First-principles data

Crystal, Space group, Case, Functional, Remark, Result, lab value
AuPt₈, I4/mmm, "palladium substituting for platinum (next to 1 Au and 11 Pt), 1 out of 24", DFT-PBEsol, -, density of states within about 0.4 eV of the Fermi energy 1.470 states/eV per atom, -
Rh2Pt3, I4/mmm, "(101) surface, 8.1 Å film", DFT-PBEsol, -, computed VBM–CBM gap 0.00 eV, -
Zn₂HgS₂Te (100), Imm2, 8.0 Å thick film, r²SCAN+SOC, -, VBM depth below vacuum 5.69 eV, -
VO2, P-1, "(100) surface, 13.8 Å film", HSEsol, -, computed VBM–CBM gap 1.54 eV, bulk VO2 (P-1): band gap 0.6 eV (infrared micro-reflectance and micro-ellipsometry)
RbPO₂H₂, Pnma, "selenium substituting for oxygen, 1 out of 16", r²SCANh, doubtful: the cell isn't fully relaxed, computed largest gap near EF 5.438 eV; computed HOMO-LUMO gap 5.438 eV, -
ordered HfSe₁.₂₅Te₀.₇₅, Pm, -, r²SCAN+D3(BJ), -, computed HOMO-LUMO gap 0.078 eV, -
AlNiZr (10-10), P-62m, 17.8 Å thick film, DFT-r2SCAN, -, workfunction 3.69 eV, -
NbSe2, P63/mmc, -, rev-vdW-DF2, -, density of states within about 0.4 eV of the Fermi energy 0.631 states/eV per atom, -
VMo₂O₆, P4₂/mnm, -, DFT-PBEsol, -, magnetic moment per atom 0.11 μB/atom, -
Pb3CdSn2Se6, P1, "Bi substituting for Pb (site 1 of 3), 1 in 6", DFT-HSE06, -, computed largest gap near EF 0.476 eV; computed HOMO-LUMO gap 0.000 eV, -
ordered In₀.₈Al₀.₂P₀.₆Sb₀.₄ (100), I-4m2, 6.4 Å thick film, DFT-PBEsol, -, specific surface energy 0.64 J m-2, -
MgSc3In2, P-3m1, "(10-10) surface, 12.9 Å film", DFT-r2SCAN, -, workfunction 3.60 eV, -
In₃Se₄, -, "neutral missing selenium atom (6-fold site) in a sheet, 28-atom supercell, In-rich conditions", SCAN+rVV10, doubtful: it includes the strain energy of another functional's geometry, E_f 1.11 eV, -
CdRb₂Cl₂Br₂ (001), I4/mmm, 8.4 Å thick film, DFT-HSE06, -, mean nearest-neighbour (NN) spacing 2.906 Å; height difference between the highest and lowest nuclei in the film 5.446 Å; closest atom–atom distance 2.648 Å, -
SnCaSe₂, P4/mmm, -, vdW-DF2, -, volume per atom 29.5 A^3/atom, -
Mo₂WS₃Se₃, P3m1, "neutral missing molybdenum atom (next to 3 S and 3 Se), pure-element reservoirs, 36-atom supercell", DFT (LDA), doubtful: it includes the strain energy of another functional's geometry, E_f 5.99 eV, -
black phosphorus, -, "carbon substitutional, 1 out of 24", r²SCAN+D3(BJ), -, ΔE_sub 1.75 eV, -
Sc₄MgCaO₈, R3m, -, r²SCAN0, -, computed largest gap near EF 6.832 eV; computed HOMO-LUMO gap 6.832 eV, -
Al₂B₅N₇, C2, "lead substituting for aluminum, 1 out of 6", WC, -, computed largest gap near EF 3.074 eV; computed HOMO-LUMO gap 0.000 eV, -
Mg4ScRh5, P4/mmm, "(110) surface, 8.8 Å film", DFT (LDA), doubtful: it includes the strain energy of another functional's geometry, specific surface energy 2.01 J m-2, -
GaPd₂Mn (100), I4/mmm, 5.9 Å thick film, DFT-r2SCAN, -, density of states within about 0.2 eV of the Fermi energy 0.513 states/eV per atom; degree of spin polarisation around EF -16.04 %; highest spin magnetic moment among all atomic sites 4.480 μ_B, -
ordered Cd₀.₂₅Hg₀.₂₅Zn₀.₅Te, I-4, -, DFT-r2SCAN, -, shear sound speed (polycrystalline) 1.751 km/s; Debye temperature from elastic constants 184.6 K, -
PbZrHf₂S₄Te₄, -, 2D slab, PET-OMAD-S (machine-learned potential), -, E_mix (reference: HfZrS₂Te₂ and HfPbS₂Te₂ sheets of the same type) -4.671 meV per atom, -
In₂NAs, Pmc2₁, "neutral missing indium atom (site 1 of 2), pure-element reservoirs, 32-atom supercell", DFT-PBEsol, -, E_f 3.17 eV, -